We ran r2SCAN on the (100) face of AsBaFHg (P4/nmm) (8.9 Å thick) and found that its ionisation energy is 3.5 eV. When a two-dimensional (2D) nanosheet of CaGe₂P₂ (R3̄m) (1 monolayer) is calculated with LDA, the calculated min. direct gap is 1.699 eV. When Ta3Nb5N6 (Amm2) is calculated with HSEsol, the density of states N(E) averaged over approximately EF ± 0.4 eV is 0.284 states/eV per atom and the mixing energy relative to Nb₄N₃ and Ta₄N₃ in the I4/mmm structure is 0.489 meV atom⁻¹. We ran MACE-MPA-0 (machine-learned potential) on B5P2AsSb2 (R3m) and found that its second-order elastic constant C44 is 51.11 GPa, its νH is 0.317, its empirically estimated Vickers hardness is 8.781 GPa, its aggregate compressional wave velocity VP is 6.682 km/s, its shear sound speed (polycrystalline) is 3.457 km/s and its θD from elastic constants is 469.0 K. We ran LDA on V2Sn2SSe7 (Cm) (remark: doubtful: it includes the strain energy of another functional's geometry) and found that its E_form is -0.4 eV atom⁻¹. We ran PBEsol on a neutral Ti vacancy (V_Ti) in intermetallic TiCo₂Ni (P4/mmm) (32-atom supercell) and found that its density of states N(E) averaged over approximately EF ± 0.4 eV is 1.077 states/eV per atom, its spin polarization near the Fermi level is -53.62 %, its total magnetic moment per cell is 17.12 μB and its maximum local spin moment is 1.295 μB. We ran HSE06 on Pt replacing Ni (Pt_Ni) in intermetallic ScRhNi₄ (F4̄3m) (on 1 of 16 sublattice sites) (remark: doubtful: the cells may be in different spin or electronic states, so their differences needn't come from the stated change) and found that its density of states N(E) averaged over approximately EF ± 0.4 eV is 0.401 states/eV per atom, its spin polarization near the Fermi level is -41.19 %, its total magnetic moment per cell is 13.1 μB and its maximum local spin moment is 1.059 μB. We ran HSE12+SOC on intermetallic MgLaZn₂In (I4̄m2) and found that its density of states N(E) averaged over approximately EF ± 0.2 eV is 0.420 states/eV per atom. When Al₄As₃Ga₄N₅ (Cm) is calculated with r2SCAN+SOC, the density of states N(E) averaged over approximately EF ± 0.4 eV is 0.051 states/eV per atom. We ran LDA on TlInCdGeSe4 (I222) and found that its E_form is -0.3 eV atom⁻¹. We ran r2SCAN on Cu3AgCd2I8 (C2) and found that its average electron effective mass is 0.26 m0. We ran MACE-MPA-0 (machine-learned potential) on the (112̄0) face of CCrMoN (P3m1) (5.6 Å thick) and found that its surface energy is 2.2 J/m^2. We ran PET-OMAD-S (machine-learned potential) on RhGe (Pnma) and found that its mean atomic volume is 15 A^3/atom. In experiments on it, the volume is 15.01 Å³/atom (diffraction). We ran PBEsol on ZnHfN2 (I-42d) and found that its mean atomic volume is 13 A^3/atom. When Pb replacing In (Pb_In) in intermetallic Pd₇In (Fm3̄m) (on 1 of 4 sublattice sites) is calculated with LDA, the density of states N(E) averaged over approximately EF ± 0.4 eV is 1.142 states/eV per atom. We ran BEEF-vdW on Zn replacing Nb (Zn_Nb) (site 2 of 3) in 4H-NbSe₂ (on 1 of 12 sublattice sites) and found that its density of states N(E) averaged over approximately EF ± 0.4 eV is 0.757 states/eV per atom. We ran EAM (force field) on Zr3FeCu (C2/m) (remark: doubtful: it relaxed to a cell whose proportions differ from the given one's by over 8%) and found that its mean atomic volume is 18 A^3/atom. We ran r2SCAN+D3(BJ)-ATM on a neutral Bi vacancy (V_Bi) in rhombohedral double perovskite Ba₂BiO₆Ta (relative to the pure elements, supercell of 40 atoms) (remark: doubtful: it includes the strain energy of another functional's geometry) and found that its E_form is 4.7 eV. When the (100) face of calcium nickel germanide (CaNiGe) (P4/nmm) (12.4 Å thick) is calculated with HSE06, the density of states N(E) averaged over approximately EF ± 0.2 eV is 0.466 states/eV per atom. We ran r2SCAN+D4 on As replacing O (As_O) (site 2 of 3) in double perovskite Ca₃O₆Te (on 1 of 24 sublattice sites) and found that its total magnetic moment per cell is 1 μB and its maximum local spin moment is 0.415 μB. We ran GAM on the (11-20) surface of Ga5PAs3Sb (R3m) (8.1 Å film) (remark: doubtful: it includes the strain energy of another functional's geometry) and found that its surface energy is 0.4 J/m^2. When AgCuPS₄ (I4̄) is calculated with r2SCAN+D3(BJ)-ATM, the density of states N(E) averaged over approximately EF ± 0.4 eV is 0.549 states/eV per atom. We ran SevenNet-l3i5 (machine-learned potential) on a neutral Se vacancy (next to 3 Mn and 1 V) in VMn2Se3 (Pm) (24-atom cell, from the pure elements) (remark: doubtful: it includes the strain energy of another functional's geometry) and found that its E_form is 2.6 eV. We ran r2SCAN on BBiS₄Sr (C2/m) and found that its E_form is -1.1 eV atom⁻¹. We ran HSE06 on Ti replacing Ca (Ti_Ca) in AsCaNNi (P4/nmm) (on 1 of 8 sublattice sites) and found that its density of states N(E) averaged over approximately EF ± 0.4 eV is 0.269 states/eV per atom. We ran PBEsol on a thin (110)-oriented layer of intermetallic PtPdCu₂ (approximately 8 Å thick, with Au on the outermost Cu sites) and found that its electron work function is 5.5 eV. We ran PET-MAD-S 1.6 (machine-learned potential) on SrLaCu2As2 (P-3m1) and found that its GH is 42.51 GPa, its VRH Young's modulus is 105.3 GPa, its second-order elastic constant C11 is 144.2 GPa, its second-order elastic constant C12 is 45.26 GPa, its second-order elastic constant C13 is 36.79 GPa and its second-order elastic constant C33 is 93.24 GPa. We ran PBEsol on KFeCl3 (C2/m) and found that its compression modulus is 13 GPa. We ran r2SCAN on a neutral native Li interstitial (Liᵢ) in lithium nickel copper oxide (Li₂NiCuO₄) (P2/m) (relative to the pure elements, supercell of 32 atoms) and found that its E_form is -1.6 eV. When Y2NiAs2 (P63/mmc) is calculated with MS1, the density of states N(E) averaged over approximately EF ± 0.4 eV is 0.276 states/eV per atom. We ran PBEsol on intermetallic Ba₅Ga₂Bi₅ (C2/m) and found that its compression modulus is 31 GPa. We ran r2SCAN on Ga replacing Zn (Ga_Zn) in copper zinc oxide (Cu₂ZnO₄) (I4₁/amd) (on 1 of 4 sublattice sites) (remark: not the ground state) and found that its total magnetic moment per cell is 15 μB and its maximum local spin moment is 1.003 μB.